First-principles data

Calculations on trigonal ZrSSe [P3m1] with LDA (VWN) yield a hole effective mass (harmonic mean over directions) of 0.341 m_e. With DFT (LDA), we obtain for trigonal WSSe [P3̄m1] (-1% [112̄0] uniaxial strain) a hole effective mass (harmonic mean over directions) of 0.784 m_e. Calculations on MgZnO2 [Cm] with PW91 yield a hole effective mass (harmonic mean over directions) of 0.870 m_e. Calculations on rhombohedral Ba₂BiTaO₆ ((0001) plane strained biaxially by +1.6%) with DFT-PBE (remark: doubtful) yield a hole effective mass (harmonic mean over directions) of 0.448 m_e. Calculations on Ni3TeO6 [R3] (-3% biaxial strain in the (0001) plane) with DFT-r2SCAN yield a hole effective mass (harmonic mean over directions) of 3.523 m_e, a maximum atom-resolved spin moment of 1.651 μ_B, an energy difference ΔE with respect to the unstrained lattice of 20.92 meV atom⁻¹ and an average in-plane normal stress (+ tensile, − compressive) of -10.79 GPa. In experiments on unstrained Ni3TeO6 (R3), the ordered moment is 2.03 μB (for Ni, neutron powder diffraction). With DFT-r2SCAN, we obtain for rhombohedral Li₆SbBi [R3̄m] a hole effective mass (harmonic mean over directions) of 0.252 m_e. Calculations on rhombohedral CoAlO₃ [R3̄] (at 3 GPa) with AM05 (remark: doubtful) yield a hole effective mass (harmonic mean over directions) of 4.243 m_e. With DFT (LDA), we obtain for trigonal lanthanum oxyselenide (La₂O₂Se) [P3̄m1] a hole effective mass (harmonic mean over directions) of 0.943 m_e. Calculations on orthorhombic Sc₂In₃AlN₆ [Amm2] (+3% [010] uniaxial strain) with revTPSS yield a hole effective mass (harmonic mean over directions) of 0.805 m_e. With DFT (LDA), we obtain for tetragonal ordered Mg₀.₅Cd₀.₂₅Zn₀.₂₅S [I4̄2m] a hole effective mass (harmonic mean over directions) of 0.437 m_e. With DFT-r2SCAN, we obtain for C3Si2 [R3m] (+0.5% biaxial strain in the (0001) plane) a hole effective mass (harmonic mean over directions) of 0.599 m_e. Calculations on trigonal Cs₂PtC₂ [P3̄m1] (-2.25% biaxial strain parallel to (101̄0), zero out-of-plane strain) with GLLB-SC (remark: doubtful) yield a hole effective mass (harmonic mean over directions) of 0.480 m_e. With rev-vdW-DF2, we obtain for trigonal SnPtS₄ [P3̄m1] a hole effective mass (harmonic mean over directions) of 1.151 m_e. Calculations on BaSrTi2O6 [Pm] (-1.5% uniaxial strain along [100]) with revTPSS yield a hole effective mass (harmonic mean over directions) of 1.232 m_e. Calculations on wurtzite gallium(III) phosphide with WC yield a hole effective mass (harmonic mean over directions) of 0.229 m_e. Experimentally, GaP (F-43m) has a hole mass of 0.67 m_e (300 K). With optB88-vdW, we obtain for triclinic ScGaGeSiO₇ [P1] (-3% biaxial strain parallel to (001), zero out-of-plane strain) a hole effective mass (harmonic mean over directions) of 1.692 m_e. Calculations on tetragonal ordered SnHf₀.₅Ti₀.₅O₃ [P4/mmm] with PBEsol+U yield a hole effective mass (harmonic mean over directions) of 0.338 m_e. Calculations on orthorhombic molybdic oxide (MoO₃) [Pna2₁] (under +2.25% shear between [001] and [010]) with RPBE yield a hole effective mass (harmonic mean over directions) of 3.527 m_e. Calculations on orthorhombic In₂AlP₂As [Imm2] with DFT-PBEsol yield a hole effective mass (harmonic mean over directions) of 0.172 m_e. With DFT-PBE, we obtain for tetragonal PbLa₂ZrO₆ [I4̄2m] (remark: doubtful) a hole effective mass (harmonic mean over directions) of 0.900 m_e. Calculations on orthorhombic barium zinc fluoride (BaZnF₄) [Cmc2₁] with r2SCAN+rVV10 (remark: doubtful) yield a hole effective mass (harmonic mean over directions) of 3.350 m_e. Calculations on a sheet of CdPbO₂ with MS2 yield a hole effective mass (harmonic mean over directions) of 0.567 m_e. With DFT-r2SCAN, we obtain for inverse spinel cadmium orthostannate [Imma] (remark: doubtful) a hole effective mass (harmonic mean over directions) of 1.836 m_e. With DFT (LDA), we obtain for tetragonal ordered AlP₀.₄As₀.₄Sb₀.₂ [I4̄m2] (remark: doubtful) a hole effective mass (harmonic mean over directions) of 0.391 m_e.